Crystal	Symmetry	System	experiment	Theory	Result
K4Cu4S5	Cmmm	-	-	r2SCAN meta-GGA	S p contribution to the DOS at the Fermi level 62 %
potassium gold sulfide (K2Au4S3)	#113	-	-	r2SCAN meta-GGA	net magnetization 0.0 μB/atom
scandium niobium oxide (ScNb3O6)	#148	-	-	DFT (PBE)	density ρ 5.04 g cm⁻³; formation energy with respect to competing phases 10 meV atom⁻¹; cohesive energy 7.02 eV/atom; DOS(EF) 0.18 per eV per atom
MgSO4·5H2O	#2	-	-	r2SCAN+rVV10	net magnetization 0.0 μB/atom
Sr2SiS4	#11	-	band gap 4.35 eV (monoclinic P21/m, powder, diffuse reflectance)	HSE06 hybrid DFT	calculated band-gap energy 4.0 eV
lead hafnium oxide (Pb2HfO4)	#14	-	-	DFT (PBE)	density ρ 7.99 g cm⁻³; formation energy with respect to competing phases 43 meV atom⁻¹; cohesive energy 5.61 eV/atom
Ca4MnO5	R-3m	-	-	r2SCAN+U	density ρ 3.72 g cm⁻³; formation energy with respect to competing phases 15 meV atom⁻¹
FeO(OH)	P31m	double counting: following, kelvin: 600	-	PBEsol+DMFT at 600 K, paramagnetic	DMFT gap in the paramagnetic phase 4.1 eV; DMFT long-time local moment along one axis in the paramagnetic state, maximum over sites 4.7 Bohr magnetons; largest equal-time local moment ⟨m_z²⟩^(1/2) from dynamical mean-field theory (DMFT) 4.75 Bohr magnetons
Y-Pd compound Y5Pd4	#15	-	-	r2SCAN meta-GGA	density ρ 6.58 g cm⁻³; cohesive energy 4.90 eV/atom; DOS(EF) 0.72 per eV per atom
AlPS4	#112	-	-	r2SCAN+rVV10	density ρ 1.95 g cm⁻³; formation energy with respect to competing phases 36 meV atom⁻¹; cohesive energy 3.92 eV/atom
KPdO2(NO3)	P3	-	-	r2SCAN meta-GGA	V/N 14 Å³/atom
Fe-Pd compound FePd	#47	double counting: fixed, kelvin: 600	-	PBEsol+DMFT at 600 K with a fixed double counting, paramagnetic	DMFT gap in the paramagnetic phase 0.0 eV; DMFT long-time local moment along one axis in the paramagnetic state, maximum over sites 2.9 Bohr magnetons; largest equal-time local moment ⟨m_z²⟩^(1/2) from dynamical mean-field theory (DMFT) 3.06 Bohr magnetons